Computed values

crystal; symmetry; case; expt.; method; calculated energy gap [eV]
cesium hexabromostannate(IV); #225; keeping the Cs2SnI6 lattice; -; HSE06@PBE; 2.8
TaNbSi2; R-3m; on the lattice of TaMoSi2; -; r2SCAN; 0.0
Al4N3F3; #5; -; -; HSE06@PBE; 4.5
MgHgSeTe; Pmm2; -; -; PBEsol; 0.3
calcium magnesium silicide; #62; -; band gap = 0.26 eV (photoemission); HSE06; 0.3
BaZnCO3F2; #176; -3% biaxial strain parallel to (10-10); -; PBEsol; 5.0
ReAl6; Cmcm; -; band gap = 0 eV (a metal, no gap); MS2; 0.0
CoIrSi4; P4/mmm; -; -; optB88-vdW; 0.0